Compound, Space group, Functional, Bulk modulus [GPa], experiment
orthorhombic VTaB₂, Cmcm, GGA-PBEsol, 296, -
orthorhombic Ta₂Zn₂CuN₅, Cmc2₁, r2SCAN meta-GGA, 153, -
rhombohedral GaTe, R-3m, r²SCAN+rVV10, 26, GaTe (C2/m): bulk modulus 36.1 GPa (high-pressure diffraction)
monoclinic V₂MnO₆, -, r²SCAN+U, 78, -
tetragonal CaCs₂SiTe₄, I-42m, r²SCAN+rVV10, 18, -
hexagonal Sn₂Pd₆Si, P-62m, r2SCAN meta-GGA, 156, -
tetragonal Y₄CaO₄TeF₄, P4/mmm, r2SCAN meta-GGA, 103, -
monoclinic CuNiY₅LaGe₄, P2/c, r2SCAN meta-GGA, 73, -
orthorhombic Ti₃₃Ge₂Si₁₃, F222, r2SCAN meta-GGA, 130, -
ZrTiO4, P2/c, r2SCAN meta-GGA, 202, "ZrTiO4 (columbite-type (alpha-PbO2), disordered cations, Pbcn): bulk modulus 144 GPa (ceramic, 300 K, high-pressure x-ray diffraction)"
monoclinic Ti₃Hf₃C₂N₃, P2₁/m, r2SCAN meta-GGA, 223, -
Ta4Hg2GaC2, P63/mmc, r2SCAN meta-GGA, 169, -
monoclinic GaNi₂Y₄Ge₄, C2/m, r2SCAN meta-GGA, 96, -
rhombohedral InScN₂, R-3m, r2SCAN meta-GGA, 200, -
cubic Ti₃ZrN₄, Pm-3m, r2SCAN meta-GGA, 282, -
orthorhombic Cu₂SiSe₂S, Cmc2₁, r²SCAN+rVV10, 81, -
tetragonal Ag₂NaO₄, I4₁/a, r2SCAN meta-GGA, 46, -
Nb4CrSb4, I4/m, r2SCAN meta-GGA, 88, -
rhombohedral Ac₂PS, R-3m, r2SCAN meta-GGA, 73, -
monoclinic Al₂Ga₇Ta₃, C2/m, r2SCAN meta-GGA, 145, -
orthorhombic NbGaK₄N₄, Pban, GGA-PBEsol, 49, -
TaAsO5, C2, r2SCAN meta-GGA, 40, -
trigonal Hf₂AsN₂, P-3m1, r2SCAN meta-GGA, 154, -
tetragonal Ge₅Te₂S₈, I-4, r2SCAN meta-GGA, 22, -